Calculated properties

orthorhombic HfO$_4$Sn in Cmmm, orthorhombic, -0.5% biaxial strain in the (001) plane
functional: DFT-LDA
calculated minimum direct energy gap: 2.292 eV

rhombohedral AlFe$_4$Ge$_2$V in R-3m, rhombohedral
functional: hybrid DFT (HSE06)
calculated minimum direct energy gap: 1.463 eV

tetragonal GeMgS$_4$Zn in I-4, tetragonal, +1.2% uniaxial strain along [110]
functional: hybrid DFT (HSE06)
calculated minimum direct energy gap: 3.489 eV

CsRb3Tl2Ag2Te4 in Pm
functional: PBE0-1/3
calculated minimum direct energy gap: 3.246 eV
G$_{VRH}$: 6.79 GPa
E$_{VRH}$: 17.99 GPa
Poisson's ratio from the Hill-averaged bulk and shear moduli: 0.325
speed of sound (longitudinal, polycrystalline): 2.214 km s⁻¹
transverse sound velocity v$_t$ of the polycrystalline aggregate: 1.128 km s⁻¹

alpha-ILiO$_3$, +1.6% biaxial strain in the (0001) plane, other dimensions held
functional: M06-2X
calculated minimum direct energy gap: 8.544 eV

chalcopyrite CuInS2 in I-42d, at 3 GPa
functional: DFT (PBEsol)
remark: doubtful: the gap is so narrow that the bands may be crossed or inverted
calculated minimum direct energy gap: 0.125 eV
observed: CuInS2 (chalcopyrite, I-42d) at ambient pressure: band gap 1.53 eV

Ag4TiS4 in I-42m, on the lattice of Ag4TiSe4
functional: TASK
calculated minimum direct energy gap: 2.127 eV

Rb2LiSb in F-43m
functional: evGW0@r2SCAN
calculated minimum direct energy gap: 1.962 eV

monoclinic GeSi$_7$ in Cm, monoclinic, -0.8% biaxial strain in the (001) plane
functional: GW (G0W0 from r2SCAN)
calculated minimum direct energy gap: 1.551 eV

LiAg3I4 in I-42m, +2% biaxial strain in the (001) plane
functional: HISS+SOC
calculated minimum direct energy gap: 3.168 eV

CS14 in R-3m, at 6 GPa
functional: HSE06+D3
calculated minimum direct energy gap: 3.213 eV

rhombohedral AsBi$_3$Se$_3$Te$_3$ in R3m, rhombohedral
functional: optPBE-vdW
calculated minimum direct energy gap: 0.388 eV

tetragonal Al$_2$As$_2$InP in I-4m2, tetragonal, at 1 GPa
functional: DFT (PBEsol)
calculated minimum direct energy gap: 1.216 eV

tetragonal GeO$_8$Sn$_3$ in P-4m2, tetragonal
functional: HISS+SOC
calculated minimum direct energy gap: 4.587 eV

monoclinic CdO$_6$Ta$_2$ in C2/m, monoclinic
functional: hybrid DFT (HSE06)
calculated minimum direct energy gap: 5.459 eV
direction-averaged hole mass m$_h$ (harmonic mean): 1.151 m₀

trigonal MgS$_4$Se$_2$Zn$_5$ in P3m1, trigonal, on the lattice of CdZn5S4Se2
functional: DFT-LDA
calculated minimum direct energy gap: 1.380 eV

3C-SiC in F-43m, +3% biaxial strain in the (111) plane
functional: HISS
calculated minimum direct energy gap: 6.114 eV
observed: unstrained SiC (3C, F-43m): smallest direct gap 6.0 eV (298 K)

orthorhombic AsCu$_3$S$_4$ in Pmn2$_1$, orthorhombic, +1% biaxial strain in the (100) plane
functional: HSE12s
calculated minimum direct energy gap: 1.655 eV
energy difference ΔE with respect to the unstrained lattice: 1.503 meV atom⁻¹
average in-plane normal stress (+ tensile, − compressive): 1.280 GPa
observed: unstrained AsCu3S4 (Pmn21): smallest direct gap 1.44 eV (optical and photocurrent spectra)

monoclinic BaCaSr$_2$Te$_4$ in P2/m, monoclinic
functional: DFT (PBEsol)
calculated minimum direct energy gap: 1.450 eV

orthorhombic BeSiN2 in Pna21, +0.8% biaxial strain in the (001) plane
functional: GW (G0W0 from r2SCAN)
calculated minimum direct energy gap: 7.205 eV

trigonal As$_2$H$_2$O$_6$Ti in P-3, trigonal, on the lattice of TiAs2O6F2
functional: SCAN0
calculated minimum direct energy gap: 5.736 eV

cubic Ba$_2$O$_6$TaTl in Fm-3m, cubic, +0.8% uniaxial strain along [001]
functional: DFT-LDA
calculated minimum direct energy gap: 2.661 eV

cubic Ba$_2$HfO$_6$Zr in Fm-3m, cubic, -2% biaxial strain in the (001) plane
functional: hybrid DFT (HSE06)
calculated minimum direct energy gap: 4.899 eV
energy difference ΔE with respect to the unstrained lattice: 15.27 meV atom⁻¹
average in-plane normal stress (+ tensile, − compressive): -8.465 GPa

rhombohedral AgF$_6$Ta in R-3m, rhombohedral
functional: CAM-B3LYP+SOC
calculated minimum direct energy gap: 8.904 eV